| crystal | symmetry | system | method | volume [Å³/atom] | lab value |
|---|---|---|---|---|---|
| Ag (elemental silver) | Fm-3m | - | DFT-PBE | 17.8 | volume = 16.87 Å³/atom (diffraction) |
| A15 trivanadium silicide | Pm-3n | - | DFT (r2SCAN) | 12.8 | volume = 13.24 Å³/atom (diffraction) |
| beta-lithium aluminide | Fd-3m | +2% (001) biaxial strain | DFT (r2SCAN) | 16.3 | - |
| Hf2WCN2 | P3m1 | - | PET-MAD-S 1.6 (machine-learned potential) | 11.4 | - |